Simulation summary

| Formula | Space group | Theory | Formation enthalpy [eV per atom] | experiment |
|---|---|---|---|---|
| hauerite (MnS2) | Pa-3 | r²SCANh | -0.81 | formation enthalpy = -210 kJ/mol (298 K, thermochemical tables) |
| double perovskite Sr2InNbO6 | P21/c, monoclinic | BLYP | -2.71 | - |
| β-lithium aluminide | - | r²SCAN+D3 | -0.20 | formation enthalpy = -48.6 kJ/mol, or -0.252 eV/atom (experimental value quoted from Barin's thermochemical tables) |
| zirconium tin carbide MAX phase | - | r²SCAN+D4 | -0.90 | - |
| TbVO4 | I41/amd | GGA-PBE | -3.04 | - |
| pyrite-type silicon diphosphide | - | HSE06 hybrid DFT | -0.15 | - |
| Ba4B11O20F | Cmc21, orthorhombic | GGA-PBE | -2.70 | - |
| V5Si3 | I4/mcm | PET-OMATPES (a learned potential that was trained on r²SCAN), at its own relaxed structure and not DFT's | -0.62 | formation enthalpy = -115 kcal/mol (tetragonal, 298 K) |
| iridium trisilicide | P63mc, hexagonal | HSE06 hybrid DFT | 0.07 | - |
| C15 YFe2 | Fd-3m, cubic | DFT-LDA | -0.02 | - |
| tantalum nickel sulfide | Cmcm, orthorhombic | optB86b-vdW | -0.99 | - |
| α-lithium ferrophosphate | - | r²SCAN+rVV10 | -2.25 | formation enthalpy = -1616 kJ/mol (high-temperature drop calorimetry) |